DFT results

We ran PBE on orthorhombic HfTi$_{3}$ (space group Pmmm) and found that its lattice constant a is 3.008 Å, its lattice constant b is 4.081 Å, its lattice constant c is 6.060 Å, its density is 7.189 g/cm³, its mean distance to the nearest neighbour is 2.883 Å and its shortest distance between two atoms is 2.813 Å.
When substitutional Ag on the Au site (AgAu) (next to 2 Cu and 6 Sn) in trigonal Au$_{2}$CuSn$_{3}$ (space group P-3m1) (x_Ag = 8.33%) is calculated with PBEsol, the lattice constant a is 4.260 Å, the lattice constant c is 16.05 Å, the mean distance from the doped site to its 8 nearest neighbours is 2.781 Å and the change in volume per atom is -0.251 %.
When wurtzite GaN is calculated with PBEsol, the lattice constant a is 3.183 Å, the lattice constant c is 5.185 Å, the density is 6.114 g/cm³, the mean distance to the nearest neighbour is 1.946 Å and the mean distance from N to its 4 nearest neighbours is 1.947 Å. As measured, it has a = 3.18, c = 5.166 Å (300 K) and a density of 6.1 g/cm³ (298 K).
We ran PBEsol on hexagonal HCdOCl (space group P6$_{3}$mc) and found that its lattice constant a is 3.658 Å and its lattice constant c is 10.21 Å. Measurements on it find a = 3.665 Å (Cd(OH)Cl type (C27)).
When substitutional Al on the In site (AlIn) in orthorhombic InGaNAs (space group I2$_{1}$2$_{1}$2$_{1}$) (1 in every 8 substituted) is calculated with r²SCAN, the lattice constant a is 5.297 Å, the lattice constant b is 5.321 Å, the lattice constant c is 10.42 Å, the mean distance from the doped site to its 4 nearest neighbours is 2.210 Å and the change in volume per atom is -1.844 %.
When Nb2CS2 (space group R-3m) is calculated with r²SCAN+D3(BJ), the lattice constant a is 3.277 Å and the lattice constant c is 25.47 Å. As measured, it has a = 3.274, c = 25.465 Å (diffraction).
When substitutional Br on the S site (BrS) (site 2 of 3) in trigonal Sn$_{2}$S$_{3}$Se (space group P3m1) (-1% equibiaxial strain parallel to (0001), Br doping level 16.7%) is calculated with PBE+D3(BJ), the lattice constant a is 3.669 Å, the lattice constant c is 12.11 Å, the mean distance from the doped site to its 3 nearest neighbours is 2.929 Å and the change in volume per atom is 2.763 %.
When substitutional Zr on the Ti site (ZrTi) in rhombohedral TiNbCN (space group R3m) (1 in every 7 substituted) is calculated with PBE, the lattice constant a is 3.106 Å, the lattice constant c is 15.36 Å, the mean distance from the doped site to its 6 nearest neighbours is 2.240 Å and the change in volume per atom is 1.944 %.
We ran rev-vdW-DF2 on orthorhombic C (space group Fmmm) and found that its lattice constant a is 2.466 Å, its lattice constant b is 4.269 Å and its lattice constant c is 6.679 Å. In the lab, it shows a = 2.456, b = 4.254, c = 6.696 Å (diffraction, on the paper's own axes).
When P substituting for S in PtSTe (space group P3m1) (1 in 9) is calculated with PBE+D3(BJ), the lattice constant a is 3.834 Å, the lattice constant c is 4.721 Å, the mean distance from the doped site to its 3 nearest neighbours is 2.458 Å and the change in volume per atom is -0.295 %.
We ran PBE+D3(BJ) on substitutional Zn on the In site (ZnIn) (site 3 of 4) in trigonal In$_{4}$Se$_{3}$S (space group P3m1) (1 in every 16 substituted) and found that its lattice constant a is 3.996 Å, its lattice constant c is 16.16 Å, its mean distance from the doped site to its 4 nearest neighbours is 2.460 Å and its change in volume per atom is -2.041 %.
We ran PBEsol on substitutional Cl on the S site (ClS) (next to 3 Cd and 1 Mg) in monoclinic MgCd$_{2}$S$_{2}$Se (space group Cm) (biaxially strained by -2.4% in the ordered crystal's own (11-20) plane, 1 out of 8) and found that its lattice constant a is 7.006 Å, its lattice constant b is 4.326 Å, its lattice constant c is 9.888 Å, its mean distance from the doped site to its 4 nearest neighbours is 2.666 Å and its change in volume per atom is 1.796 %.
We ran PBEsol on hexagonal delafossite ScCuO$_{2}$ and found that its lattice constant a is 3.203 Å, its lattice constant c is 11.28 Å, its density is 4.655 g/cm³, its mean distance to the nearest neighbour is 1.885 Å and its shortest distance between two atoms is 1.811 Å. As measured, it has a = 3.216, c = 11.407 Å (100 K, diffraction).
When monoclinic In$_{4}$AlP$_{4}$Sb (space group Cm) is calculated with PBE, the lattice constant a is 22.06 Å, the lattice constant b is 4.229 Å, the lattice constant c is 5.991 Å, the density is 4.511 g/cm³, the mean distance to the nearest neighbour is 2.536 Å and the β of the conventional cell is 105.4 °.
We ran PBE on substitutional Ti on the vanadium site ($\mathrm{Ti_{V}}$) in orthorhombic V$_{2}$HfMoO$_{8}$ (space group Cmmm) (1 in every 4 substituted) and found that its lattice constant a is 6.637 Å, its lattice constant b is 6.660 Å, its lattice constant c is 6.072 Å, its mean distance from the doped site to its 6 nearest neighbours is 1.995 Å and its change in volume per atom is 0.753 %.
We ran PBEsol on a film with its surfaces parallel to the (110) planes of AlAs (around 14 Å in thickness) and found that its lattice constant a is 4.020 Å, its lattice constant b is 5.685 Å, its mean distance to the nearest neighbour is 2.446 Å and its height between the outermost atoms is 12.51 Å.